Computed values

When rhombohedral TiFeCl₆ in R3 is calculated with optB88-vdW, the atomic volume is 22 A^3/atom. As measured, unstrained SiC (F-43m) has a volume of 10.35 Å³/atom (diffraction). We ran r2SCAN meta-GGA on β-SiC (+1% biaxial strain in the (111) plane) and found that its atomic volume is 11 A^3/atom. We ran SevenNet-l3i5+D3(BJ) (machine-learned potential) on monoclinic Y₂GeSiO₇ in C2/m (C2/m order with 100% unlike pairs) and found that its atomic volume is 14 A^3/atom. When rhombohedral CoPd in R3̄m (+0.75% biaxial strain in the (10-10) plane) is calculated with DFT (PBEsol), the atomic volume is 13 A^3/atom. We ran DFT (PBE) on Tm5DyMn6Si6 in Imm2 and found that its atomic volume is 18 A^3/atom. We ran DFT-LDA on trigonal CdZnSSe in P3m1 (at 4 GPa) and found that its atomic volume is 21 A^3/atom. When cubic Zn₄SnSiO₈ in F4̄3m is calculated with PBE+D3(BJ), the atomic volume is 11 A^3/atom. When TaNbMo2Al12 in Pmmm (+3% biaxial strain in the (001) plane) is calculated with PET-OMat-S (machine-learned potential), the atomic volume is 16 A^3/atom. When MgCdSn2O6 in Cm (-3% uniaxial strain along [100]) is calculated with PET-OMat-S+D3(BJ) (machine-learned potential), the atomic volume is 13 A^3/atom. When rhombohedral AuGaTe₂ in R3m is calculated with PET-OMat-S (machine-learned potential), the atomic volume is 32 A^3/atom. When tetragonal PbRuO₂S in P4/mmm is calculated with MACE-MPA-0 (machine-learned potential), the atomic volume is 16 A^3/atom. We ran r2SCAN meta-GGA on stannite CuZn₂InSe₄ (at 2 GPa) and found that its atomic volume is 23 A^3/atom. When Cu6PbO5 in I4mm is calculated with DFT (PBE), the atomic volume is 13 A^3/atom. When tetragonal ordered HgBr₀.₅I₀.₅ in I4mm (+1% biaxial strain in the (110) plane) is calculated with SevenNet-0 (machine-learned potential), the atomic volume is 39 A^3/atom. In the lab, unstrained AuTe2I (Pmma) shows a volume of 30.24 Å³/atom (diffraction). When orthorhombic AuTe₂I in Pmma (+1.5% uniaxial strain along [001]) is calculated with PET-MAD-S 1.6 (machine-learned potential), the atomic volume is 32 A^3/atom. Experimentally, SrCl2 (Fm-3m) has a volume of 28.23 Å³/atom (diffraction). We ran PET-OMat-S (machine-learned potential) on fluorite-type SrCl₂ in Fm3̄m and found that its atomic volume is 29 A^3/atom.